Calculated properties

orthorhombic Li12Mn4SO11 in Amm2, no. 38 was studied in GGA-PBEsol (remark: not the ground state), where its volume equals 10 Å³ per atom.
SrCuP in P63/mmc was studied in LDA, where its volume equals 20 Å³ per atom.
Mg3ScAg4 in P4/mmm (P4/mmm order with 33% unlike pairs) was studied in PET-MAD-S 1.6 (machine-learned potential), where its volume equals 19 Å³ per atom.
Within revPBE, cubic TiO2 in Fm-3m, no. 225 is found to have a volume of 10 Å³ per atom. Experiment gives TiO2 (P42/mnm) a volume of 10.39 Å³/atom (diffraction).
Within PET-MAD-S 1.6 (machine-learned potential), orthorhombic Pb3S2Se in Immm, no. 71 (+0.75% uniaxial strain along [100]) is found to have a volume of 28 Å³ per atom.
Within r²SCAN, AuScZn2 in Fm-3m is found to have a volume of 16 Å³ per atom.
Within PET-OMat-S (machine-learned potential), trigonal Be2Zn2SeSTe2 in P3m1, no. 156 is found to have a volume of 23 Å³ per atom.
Within GGA-PBEsol, LuTi5 in P6/mmm is found to have a volume of 19 Å³ per atom.
orthorhombic Ag3Cu3Sn2 in Amm2, no. 38 (-2% biaxial strain in the (010) plane) was studied in PET-OMat-S (machine-learned potential), where its volume equals 17 Å³ per atom.
Within MACE-MPA-0+D3(BJ) (machine-learned potential), cubic ordered AlSb0.25As0.75 in P-43m, no. 215 (+0.75% biaxial strain in the (001) plane) is found to have a volume of 24 Å³ per atom.
Within GGA-PBE, orthorhombic ordered Ta1.5Nb0.5O5 in Pmm2, no. 25 (+1% biaxial strain in the (001) plane) is found to have a volume of 13 Å³ per atom.
ZnO in F-43m was studied in PBEsol+D3, where its volume equals 12 Å³ per atom. Experiment gives ZnO (P63mc) a volume of 11.90 Å³/atom (293 K, diffraction).
Al4Zr2C5 in R-3m (+0.75% biaxial strain in the (0001) plane) was studied in GGA-PBEsol, where its volume equals 12 Å³ per atom. In experiments on unstrained Al4Zr2C5 (R3m), the volume is 11.86 Å³/atom (diffraction).
monoclinic Ti2MoFe in P2/m, no. 10 (-1% uniaxial strain along [001]) was studied in EAM (force field) (remark: doubtful: it relaxed to a cell whose proportions differ from the given one's by over 8%), where its volume equals 15 Å³ per atom.
SrNbO3 in Cmcm (at 5 GPa) was studied in GGA-PBE, where its volume equals 13 Å³ per atom. When SrNbO3 (Pnma) at ambient pressure is measured, the volume is 13.07 Å³/atom (diffraction).
4H-ZnS (started as P63mc (form 1)) was studied in PET-OMat-S (machine-learned potential), where its volume equals 20 Å³ per atom. Measurements on ZnS (P63mc) find a volume of 19.81 Å³/atom (4-layer polytype, diffraction).